Computed values

## HfGe2 [Cmcm]
r²SCAN results
Wulff shape elongation: 1.07
equilibrium morphology flatness: 1.22
fraction of the Wulff shape covered by the predominant {hkl} family: 29 %
area-weighted mean surface energy from the Wulff construction: 1.19 J/m²
5 nm particle formation energy: -0.311 eV per atom
sphericity of the Wulff shape: 0.94

## beta-CsBiS2 [P21/c]
HSE06 results
calculated bandgap: 2.34 eV
experiment: band gap = 1.43 eV (β, CsSbS2 type)

## Li5Ti3O8 [R-3m]
r²SCAN results
rigidity modulus: 84 GPa
Young's modulus: 207 GPa

## CuIn2Se3Br [P1]
r²SCAN results
cell volume per atom: 28.2 Å^3/atom

## KAuO [I4/mmm]
r²SCAN+rVV10 results
net magnetization: 0.00 μB/atom

## (105)-oriented Hf3GeO8 surface [I-42m]
r²SCAN results
E_surf: 1.66 J/m²

## HoCrO4Cl [C2/m]
r²SCAN+rVV10 results
volumetric mass density: 4.83 g/cm3
energy relative to the most stable decomposition products: -39 meV per atom

## SiS [Cmc21]
r²SCAN+D4 results
net magnetization: 0.00 μB/atom

## (11-20)-oriented SrCu surface [P63/mmc]
r²SCAN results
remark: on (11−20), N next to Sr, H to Cu
r2SCAN dissociative adsorption energy of NH3 (adjacent fragments): -1.37 eV

## γ-MgH2 [Pbcn]
r²SCAN+rVV10 results
net magnetization: 0.00 μB/atom

## FeCo [Fd-3m]
r²SCAN results
cell volume per atom: 11.3 Å^3/atom
experiment: FeCo (Pm-3m): volume = 11.66 Å³/atom (diffraction)

## Rh3InSnSe2 [R-3m]
r²SCAN results
volumetric mass density: 8.85 g/cm3
energy relative to the most stable decomposition products: -3 meV per atom
cohesive energy per atom: 4.37 eV per atom